HSE06 run on monoclinic TaMnSe5 (No. 11), -0.75% uniaxial strain parallel to [010] (remark: not the ground state) finished: magnetic moment per atom = 0.6 μ_B/atom
r2SCAN+rVV10 run on CsCoO2 (Fd-3m) finished: magnetic moment per atom = 1.0 μ_B/atom
PBEsol+SOC run on hexagonal VPt3 (No. 194), ferromagnetic (0001) sheets with alternating magnetization finished: magnetic moment per atom = 0.0 μ_B/atom [experiment: VPt3 (Pm-3m): saturation moment per atom 0.025 μB (4.2 K, high-field magnetization to 150 kOe)]
r2SCAN run on tetragonal Y2FeAu (No. 123), (001)-plane biaxial strain: -0.75% (remark: doubtful) finished: magnetic moment per atom = 0.5 μ_B/atom
optB88-vdW run on triclinic TaVZr2Se8 (No. 2) finished: magnetic moment per atom = 0.2 μ_B/atom
r2SCAN run on tetragonal La2Ni4CoSi3 (No. 115) finished: magnetic moment per atom = 0.2 μ_B/atom
r2SCAN run on cubic UPb (No. 221) finished: magnetic moment per atom = 1.9 μ_B/atom
HSE12 run on monoclinic Li2UTe3 (No. 12) finished: magnetic moment per atom = 0.3 μ_B/atom
rVV10 run on IrCo3Ni (Imm2), -1% biaxial strain in the (010) plane finished: magnetic moment per atom = 0.0 μ_B/atom
r2SCAN run on tetragonal NbCo8 (No. 139) finished: magnetic moment per atom = 1.3 μ_B/atom
r2SCANh run on triclinic NiTa2Br12 (No. 2) finished: magnetic moment per atom = 0.1 μ_B/atom
vdW-DF-cx run on trigonal TiMnTe4 (No. 164), (0001) plane strained biaxially by +3%, remaining dimensions unchanged finished: magnetic moment per atom = 0.5 μ_B/atom